Calculated properties

At the MACE-MPA-0 (machine-learned potential) level, Sr3VN3 (#63) shows a volume per atom of 18.8 Å3/atom.

According to PET-OMAD-S (machine-learned potential), Ga2Al2AsSb3 (#42) (Amm2 order) has a volume per atom of 27.2 Å3/atom.

According to PBEsol, YFe2Al2 (#139) (spins alternating (110) planes) has a volume per atom of 15.9 Å3/atom.

According to EAM (force field), Ti5Mo4 (#164) (-1.2% biaxial strain in the (10-10) plane) has a volume per atom of 16.4 Å3/atom.

According to PBEsol, Fe2BiSbO8 (Immm) has a volume per atom of 11.1 Å3/atom.

At the PBEsol level, In7NAs3P3 (#160) shows a volume per atom of 25.1 Å3/atom.

According to MACE-MPA-0 (machine-learned potential), disodium tellurate (Na2TeO4) (#63) has a volume per atom of 16.2 Å3/atom. In experiments on Na2TeO4 (Pbcn), the volume is 13.22 Å³/atom (diffraction).

According to PBEsol, Sn2Ge3Se2Te3 (Imm2) (+3% uniaxial strain along [001]) has a volume per atom of 26.9 Å3/atom.

According to BLYP, rock-salt indium(III) arsenide (#225) has a volume per atom of 26.0 Å3/atom. In the lab, InAs (F-43m) shows a volume of 27.79 Å³/atom (diffraction).

According to PBEsol, Co3CuTi2 (#156) (at 4.5 GPa) has a volume per atom of 11.8 Å3/atom.

According to PBEsol, TlAsH4 (#5) has a volume per atom of 14.9 Å3/atom.

According to r2SCAN, Pb4SSe2Te (#160) has a volume per atom of 30.0 Å3/atom.

According to PBEsol, CrVMoN3 (#156) (remark: doubtful) has a volume per atom of 8.9 Å3/atom.

According to PBEsol, K2SrPbSi2O7 (#143) has a volume per atom of 16.8 Å3/atom.

At the r2SCAN level, WSi (P213) (+4.5% uniaxial strain along [111]) shows a volume per atom of 14.7 Å3/atom.

At the rev-vdW-DF2 level, In2GaTeSe2 (Cm) shows a volume per atom of 30.2 Å3/atom.

At the PBEsol level, MgVH6 (#166) shows a volume per atom of 6.6 Å3/atom.

At the PET-OMAD-S+D3(BJ) (machine-learned potential) level, Al4SnSiTe2 (#82) (-1% biaxial strain in the (001) plane) shows a volume per atom of 26.8 Å3/atom.

According to MACE-MPA-0 (machine-learned potential), CaAl2P2 (#194) has a volume per atom of 21.4 Å3/atom.

According to optB88-vdW, Y3Ir2AgIn3 (#189) has a volume per atom of 21.9 Å3/atom.

At the PBEsol level, SnVF5 (#71) (spins alternating (110) planes) shows a volume per atom of 16.1 Å3/atom.

At the PBEsol level, TiPd (P4/nmm) shows a volume per atom of 15.3 Å3/atom. In experiments on TiPd (Pm-3m), the volume is 16.08 Å³/atom (diffraction).

According to HSE06, PbCd3S4 (Pm) has a volume per atom of 27.6 Å3/atom.

According to SevenNet-l3i5 (machine-learned potential), Ru8Ge (#139) has a volume per atom of 14.1 Å3/atom.